Simulation summary

Calculations on 2H β-gallium(II) selenide with HSE06+D3(BJ) yield a calculated maximum bandgap in the neighbourhood of the Fermi energy of 1.867 eV and a calculated energy of the lowest unoccupied state relative to the highest occupied state of 1.867 eV. In experiments on it, the band gap is 1.98 eV (295 K, optical absorption).
With HSE, we obtain for Ti substituting for I (site 2 of 4) in NaAuI4O12 (P1) (1 in 8) a calculated maximum bandgap in the neighbourhood of the Fermi energy of 1.722 eV, a calculated energy of the lowest unoccupied state relative to the highest occupied state of 1.722 eV, a total magnetization of the cell of 1 μ_B and a max. atomic spin moment m_s of 0.278 μ_B. As measured, undoped NaAuI4O12 (P1) has a band gap of 2.6 eV.
Calculations on neutral Te_Mg in rhombohedral MgGa2Te4 (R-3m, rhombohedral) (simulation box of 28 atoms) with HSE06+D3(BJ) yield a calculated maximum bandgap in the neighbourhood of the Fermi energy of 0.868 eV and a calculated energy of the lowest unoccupied state relative to the highest occupied state of 0.000 eV.
With TM, we obtain for tetragonal BaSrTe2 (P4/mmm, tetragonal) a calculated maximum bandgap in the neighbourhood of the Fermi energy of 1.704 eV and a calculated energy of the lowest unoccupied state relative to the highest occupied state of 1.704 eV.